| formula | space group | system | theory | remark | result | experimental value |
|---|---|---|---|---|---|---|
| CoPt3Ge2Si2 | Pm, #6 | - | PET-OMat-S (machine-learned potential) | - | minimum optical phonon frequency ω_min at the Γ point (imaginary modes negative) 61.72 cm-1 | - |
| In6PAs5 | P3m1, #156 | +2.4% biaxial strain in the (0001) plane, other dimensions held | r2SCAN | - | minimum optical phonon frequency ω_min at the Γ point (imaginary modes negative) 29.65 cm-1 | - |
| body-centered cubic Mo | - | - | LAK | - | V/N 16.3 Å³ per atom | volume 15.57 Å³/atom (diffraction) |
| Ag3Sn | Pm-3m, #221 | on the lattice of Pt3Sn | PET-OMAD-S (machine-learned potential) | - | vL (polycrystal) 4.516 km s⁻¹; polycrystalline transverse sound velocity 1.796 km s⁻¹; Debye temperature ΘD from the average sound velocity 240.2 K | - |
| SnPt2Se6 | P-3m1, #164 | - | LDA | doubtful: it includes the strain energy of another functional's geometry | formation enthalpy -0.38 eV/atom | - |
| ZrTi | Pm-3m, #221 | at 15 GPa | rSCAN | - | electronic DOS in a window of about ±0.2 eV centered on the Fermi energy 1.621 states/eV per atom; average vF 3.810 10⁵ m/s | - |
| VReS4 | - | atomically thin sheet, -2% biaxial strain in its plane | BLYP | doubtful | effective mass of electrons 0.66 m_0 | - |
| Hf2ZrGeSi2N8 | C2, #5 | +1% uniaxial strain along [010] | PBEsol | - | longest center-to-vertex distance in the Si coordination polyhedron 1.772 angstrom; average strain perpendicular to the loading direction -0.359 % | - |